First-principles data

[PBEsol] CoMoTi in Ima2, orthorhombic: formation energy from the elements = -0.2 eV per atom
[PBE] HfGeO4 in P-421m, tetragonal: calculated min. direct gap = 2.636 eV
[PBE+D3] cubic K2SiF6 in Fm-3m, cubic, [001] axis strained uniaxially by +0.8%: atomic volume = 15 Å³ per atom; vs experiment: unstrained K2SiF6 (Fm-3m): volume = 14.99 Å³/atom (diffraction)
[vdW-DF-cx] WMo2 in Fmmm: atomic volume = 16 Å³ per atom
[EAM (force field)] TiMo in Cmmm, -0.5% uniaxial strain along [010] (remark: doubtful: it relaxed to a cell whose proportions differ from the given one's by over 8%): minimum optical phonon frequency ω_min at the Γ point (imaginary modes negative) = 118.0 1/cm
[PBEsol] NiCo2RuSi8 in P2/m, monoclinic: minimum first-shell distance around Co = 2.266 Å, largest Co–ligand distance in the first coordination shell = 2.332 Å
[PBE] LaCo4Ni6Ge2 in P4/nmm: atomic volume = 13 Å³ per atom
[SevenNet-0 (machine-learned potential)] Ga3PAs2 in P3m1, trigonal, biaxially strained by -0.75% in the (0001) plane: minimum optical phonon frequency ω_min at the Γ point (imaginary modes negative) = 58.12 1/cm
[LDA] SbBP2 in P-3m1, trigonal: density of states within about 0.2 eV of the Fermi energy = 0.265 states/eV per atom
[PBE] ZnCdMgO3 in P3m1, trigonal, +1.5% [1-100] uniaxial strain, lateral dimensions fixed: E(ε) − E(0) = 1.686 meV/atom, stress along the uniaxial loading direction (positive for tension) = 3.225 GPa
[PET-OMat-S+D3(BJ) (machine-learned potential)] MnHg2S3 in I-4m2: formation energy from the elements = -0.3 eV per atom
[PBE] NiPdPtFe in Pmmm, orthorhombic, biaxially strained by -2.4% in the (010) plane: atomic volume = 13 Å³ per atom
[r2SCAN] MgCaAsCl in Pmm2, orthorhombic: atomic volume = 24 Å³ per atom
[LDA] MnAl4 in R-3m, rhombohedral, at p = 4.5 GPa: density of states within about 0.2 eV of the Fermi energy = 0.578 states/eV per atom, near-EF spin polarization = -7.32 %, maximum site-projected spin moment = 1.502 μB
[SevenNet-0 (machine-learned potential)] CuNiIr2 in P-6m2, hexagonal: elastic constant C44 = 48.06 GPa, ν (Hill average) = 0.377, longitudinal wave velocity of the polycrystalline aggregate = 4.414 km/s, vt (polycrystal) = 1.964 km/s, Debye temperature derived from elastic moduli = 280.2 K
[PBE] Pt9Fe2Mn in P4/mmm, tetragonal, fixed MnFe2Ni9 cell: total magnetic moment per atom = 0.9 Bohr magnetons per atom